First-principles data

With r2SCAN+rVV10, we obtain for monoclinic Rb4NaVWO4F8 in #11 an average volume per atom of 15.3 Å^3/atom.

With DFT-r2SCAN, we obtain for Ca2CuO2Cl in R-3m an average volume per atom of 18.0 Å^3/atom.

With r2SCAN+rVV10, we obtain for Pb2TeO6 in P312 an average volume per atom of 15.1 Å^3/atom.

Calculations on M-fergusonite thulium orthoniobate with DFT-r2SCAN yield an average volume per atom of 11.9 Å^3/atom.

Calculations on trigonal RbTh2Sb3 in #164 with r2SCAN+rVV10 yield an average volume per atom of 37.2 Å^3/atom.

Calculations on AgTa4S8 in P3m1 with DFT-r2SCAN yield an average volume per atom of 20.8 Å^3/atom.

With r2SCAN+rVV10, we obtain for Mo2S7 in P3m1 an average volume per atom of 19.9 Å^3/atom.

With DFT-r2SCAN, we obtain for Pt2Si in P-62m an average volume per atom of 14.6 Å^3/atom. In experiments on Pt2Si (I4/mmm), the volume is 15.49 Å³/atom (diffraction).

Calculations on orthorhombic K40BiCu7O16Se8 in #42 with HSEsol yield an average volume per atom of 26.6 Å^3/atom.

Calculations on AgScHfSe4 in Imma with DFT-HSE06 yield an average volume per atom of 25.3 Å^3/atom.

Calculations on Li2MnSiO4 in Pmn21 with r2SCAN+U yield an average volume per atom of 10.5 Å^3/atom. When it is measured, the volume is 10.52 Å³/atom (295 K, diffraction).

Calculations on cubic CoScTe in #216 with DFT-r2SCAN yield an average volume per atom of 18.1 Å^3/atom.

With DFT-r2SCAN, we obtain for LaPt3Au2 in R3m an average volume per atom of 19.0 Å^3/atom.

With r2SCAN+rVV10, we obtain for monoclinic Tl3CrSe3 in #11 an average volume per atom of 26.5 Å^3/atom.

With DFT-PBEsol, we obtain for monoclinic TiVGeSi3 in #5 an average volume per atom of 13.5 Å^3/atom.

Calculations on cubic Na3Al2V3O12 in #230 with DFT-r2SCAN yield an average volume per atom of 11.1 Å^3/atom.